Calculated properties

BaCaF4 (P4/mmm) (+1% biaxial strain in the (001) plane) was studied in GGA-PBE, where its calculated minimum vertical band gap equals 6.350 eV. Within GGA-PBE, Pb5S4Se2Sn (#12) (-1.5% uniaxial strain along [010]) is found to have a first-shell Pb bond distance (max.) of 3.082 Å and an average transverse strain of 0.463 %. Within GGA-PBEsol, IrRu6 (#164) (at 6 GPa) is found to have a mean atomic volume of 13.2 Å³/atom. F8PbV2 (#139) was studied in PBE+U, where its formation energy from the elements equals -2.95 eV/atom. Within GGA-PBE, HfN3NbZr (#156) (+0.5% biaxial strain in the (0001) plane) is found to have a unit cell dimension a of 3.221 Å, a c lattice constant of 7.769 Å, a mass per unit volume of 9.628 g cm⁻³, an avg. NN distance rNN of 2.245 Å, a shortest N–neighbor distance in the first coordination shell of 2.234 Å and a first-shell N bond distance (max.) of 2.324 Å. Within PBE0, 2H-CrSe2 (+1% biaxial strain in the (0001) plane) is found to have a calculated minimum vertical band gap of 1.834 eV. In the lab, CrSe2 (1H (trigonal prismatic) monolayer, P63/mmc) shows a band gap of 0.75 eV (monolayer, film, nanostructure, scanning tunneling spectroscopy). Within GGA-PBEsol, tetragonal RuTa (+1% biaxial strain in the (110) plane) is found to have a strain along the (110) plane normal of -1.197 %. Within GGA-PBEsol, AsInZn2 (#194) (at 2 GPa) is found to have a mean atomic volume of 19.4 Å³/atom.